{"formula": "AuAg2In", "sg": "P-6m2", "xc": "PET-OMat-S (machine-learned potential)", "shear modulus (VRH average) [GPa]": 15.31, "Hill-averaged Young's modulus [GPa]": 42.96, "elastic modulus C11 [GPa]": 79.67, "elastic modulus C12 [GPa]": 61.91, "elastic modulus C13 [GPa]": 76.81, "elastic modulus C33 [GPa]": 115.5}
{"formula": "MoGeSi", "sg": "P4/nmm", "xc": "PET-OMat-S (machine-learned potential)", "bulk elastic modulus [GPa]": 167}
{"formula": "gray antimony (Sb)", "xc": "r²SCAN+D3(BJ)", "remark": "doubtful", "density of states within about 0.4 eV of the Fermi energy [states/eV per atom]": 0.137}
{"formula": "A15 V3Sn", "sg": "Pm-3n", "xc": "PET-OMAD-S (machine-learned potential)", "shear modulus (VRH average) [GPa]": 41.82, "Hill-averaged Young's modulus [GPa]": 115.6, "elastic modulus C11 [GPa]": 240.3, "elastic modulus C12 [GPa]": 125.6, "elastic modulus C44 [GPa]": 33.78, "Poisson's ratio (Voigt–Reuss–Hill average)": 0.382}
{"formula": "2H-aluminum nitride", "xc": "GW (G0W0 from PBE)", "theoretical smallest valence-to-conduction band gap at the same k-point [eV]": 5.794, "experimental value": "band gap 6.2 eV (2H, 300 K)"}
{"formula": "cesium auride", "sg": "Pm-3m", "case": "at 3 GPa", "xc": "DFT (PBEsol)", "Poisson's ratio (Voigt–Reuss–Hill average)": 0.343}
{"formula": "rhombohedral aluminum carbide", "case": "at 2 GPa", "xc": "DFT (PBEsol)", "remark": "without LO-TO splitting", "highest phonon wavenumber at q = 0 (without LO–TO splitting) [cm⁻¹]": 868, "experimental value": "Al4C3 (R-3m) at ambient pressure: highest zone-centre phonon 864.4 cm⁻¹ (powder, Raman)"}
{"formula": "B1 scandium arsenide", "case": "at 15 GPa", "xc": "DFT (PBEsol)", "bulk elastic modulus [GPa]": 149}
{"formula": "AlSb", "sg": "F-43m", "case": "at 2 GPa", "xc": "PBE+SOC", "theoretical E_gap [eV]": 1.01, "experimental value": "AlSb (F-43m) at ambient pressure: band gap 1.63 eV (300 K, bulk)"}
{"formula": "rock-salt rubidium chloride", "xc": "DFT (PBEsol)", "shear modulus (VRH average) [GPa]": 8.39, "Hill-averaged Young's modulus [GPa]": 21.55, "elastic modulus C11 [GPa]": 38.95, "elastic modulus C12 [GPa]": 5.41, "elastic modulus C44 [GPa]": 5.07, "Poisson's ratio (Voigt–Reuss–Hill average)": 0.283, "experimental value": "shear modulus 7.61 GPa (rock salt, 298 K, Hill average from single-crystal stiffnesses, ultrasonic pulse), Young's modulus 19.73 GPa (NaCl structure, polycrystal, 298 K, Voigt-Reuss-Hill average of single-crystal constants, from single-crystal elastic constants), C11 36.34 GPa (NaCl structure, single crystal, 298 K, adiabatic, ultrasonic), C12 6.2 GPa (single crystal, 300 K), C44 4.753 GPa (NaCl type, single crystal, 298 K), Poisson's ratio 0.297 (rock salt, 295 K, Hill average from single-crystal stiffnesses, ultrasonic pulse)"}
{"formula": "CaAlSiH", "sg": "P3m1", "case": "under biaxial strain of -1% in the (0001) plane", "xc": "GLLB-SC", "conduction-band effective mass [mₑ]": 0.36}
{"formula": "Pd", "sg": "Fm-3m", "case": "+2.25% biaxial strain in the (001) plane", "xc": "DFT (PBEsol)", "average volume per atom [A^3/atom]": 14.7, "experimental value": "unstrained Pd (Fm-3m): volume 14.75 Å³/atom (diffraction)"}
{"formula": "RuIrCuAg", "sg": "P4mm", "xc": "DFT (PBEsol)", "bulk elastic modulus [GPa]": 215}
{"formula": "ordered Sc0.5Ga0.5N", "sg": "R-3m", "case": "at 16 GPa", "xc": "DFT (PBEsol)", "m_h* (harmonic average over directions) [mₑ]": 0.658}
{"formula": "rock-salt lanthanum monosulfide", "sg": "Fm-3m", "case": "at 1.5 GPa", "xc": "DFT (PBEsol)", "density of states within about 0.2 eV of the Fermi energy [states/eV per atom]": 0.538, "Fermi-surface average of v_F [10⁵ m/s]": 7.312, "direction-averaged Drude plasma frequency [eV]": 5.945, "direction-averaged resistivity scaling figure of merit (ρ_0λ) [10⁻¹⁶ Ω m²]": 10.84}
{"formula": "rock-salt zirconium nitride", "sg": "Fm-3m", "xc": "DFT (PBEsol)", "calculated density [g/cc]": 7.409, "average nearest-neighbour interatomic distance [Å]": 2.276, "lattice constant a [Å]": 4.552, "mean distance between the nitrogen site and the 6 closest atoms [Å]": 2.276, "experimental value": "density 7.09 g/cm³ (cubic, 298 K), a = 4.56 Å (cubic, 298 K)"}
{"formula": "TaVC2", "sg": "P-3m1", "xc": "DFT (PBEsol)", "bulk elastic modulus [GPa]": 302}
{"formula": "fcc aluminum", "case": "under biaxial strain of -1% in the (110) plane", "xc": "DFT (PBEsol)", "remark": "doubtful: the k-mesh, or the interpolation on it, may be too coarse", "calculated density [g/cc]": 2.790, "average nearest-neighbour interatomic distance [Å]": 2.810, "shortest Al–X distance (X in the first shell) [Å]": 2.810, "longest Al bond length in the first coordination shell [Å]": 2.877, "relative change in the (110) interplanar spacing [%]": 1.367, "experimental value": "unstrained Al (Fm-3m): density 2.7 g/cm³ (cast)"}
{"formula": "In2GaN3", "sg": "P-3m1", "case": "+3% biaxial strain parallel to (0001), zero out-of-plane strain", "xc": "MACE-MPA-0 (machine-learned potential)", "total energy per atom referenced to zero strain [meV atom⁻¹]": 26.49, "mean biaxial stress (tension positive) [GPa]": 10.99}
{"formula": "zinc-blende ZnTe", "case": "at 1 GPa", "xc": "DFT (PBEsol)", "theoretical E_gap [eV]": 1.35, "experimental value": "ZnTe (F-43m) at ambient pressure: band gap 2.3 eV (300 K)"}
{"formula": "ordered Ta0.5Nb0.5Al3", "sg": "Cmmm", "xc": "r2SCAN meta-GGA", "average volume per atom [A^3/atom]": 15.7}
{"formula": "Ta4AsP3", "sg": "C2", "xc": "DFT (PBEsol)", "average volume per atom [A^3/atom]": 15.9}
{"formula": "HfTiN2", "sg": "P4/mmm", "xc": "PET-OMAD-S (machine-learned potential)", "average volume per atom [A^3/atom]": 10.4}
{"formula": "alpha-Sn", "sg": "Fd-3m", "case": "-2% uniaxial strain along [111]", "xc": "PW91+SOC", "density of states within about 0.2 eV of the Fermi energy [states/eV per atom]": 0.070}